Calculated properties

monoclinic AgFeO3Sr (P2/m, #10) by SevenNet-0 (machine-learned potential) (remark: without LO-TO splitting) -> highest Γ-point phonon frequency 533 1/cm
cubic FeNi (Pm-3m, #221) by PBE -> D(E) averaged from about 0.2 eV below to about 0.2 eV above EF 1.576 states/eV per atom, mean Fermi velocity ⟨vF⟩ 2.450 10⁵ m/s, DOS spin polarization near EF -81.58 %, largest local spin magnetic moment μ_spin 2.790 Bohr magnetons; vs expt.: Fe0.5Ni0.5 (alloy, Fm-3m): ordered moment 2.6 μB (for Fe, neutron diffraction and magnetometry)
rhombohedral FeLa2O6Sc (R-3, #148), ε_[0001] = -1.5%, uniaxial by WC -> largest local spin magnetic moment μ_spin 3.871 Bohr magnetons
Ru5Mo (P-3m1), on the lattice of Ru5Co by PBE -> D(E) averaged from about 0.4 eV below to about 0.4 eV above EF 0.868 states/eV per atom
TiGeO4 (Pmmm), -2% uniaxial strain along [100] by GLLB-SC -> electron effective mass 0.57 m0
hexagonal MoSn2 (P6222, #180) by HSE06 (remark: doubtful: the step to a band edge, which was taken from another method's bands, may not hold here) -> calculated direct gap Eg,dir 0.893 eV
rhombohedral ordered Sn0.2Si0.8 (R-3m, #166), +2.4% biaxial (10-10) strain at constant perpendicular cell length by GFN1-xTB (tight binding) -> total energy per atom referenced to zero strain 14.13 meV/atom, mean in-plane stress σ∥ (positive = tensile) 3.691 GPa
beta-cristobalite silica (I-42d, #122), +1% (001) biaxial strain by PW91 -> atomic volume 15.8 Å³ per atom; vs expt.: unstrained SiO2 (P3221): volume 12.55 Å³/atom (diffraction)
CrSBr, sheet by PBEsol+U -> ionization energy 6.42 eV
rhombohedral AsSSbTe2 (R3m, #160), under an applied pressure of 1 GPa by PBE+D3(BJ) (remark: without LO-TO splitting) -> highest Γ-point phonon frequency 215 1/cm
tetragonal Cu2S4ZnZr (I-42m, #121), ε_[001] = -2.25%, uniaxial by PBEsol -> atomic volume 19.3 Å³ per atom
monoclinic Li2NbO6Ta (C2, #5) by PBE (remark: doubtful) -> electron effective mass 4.15 m0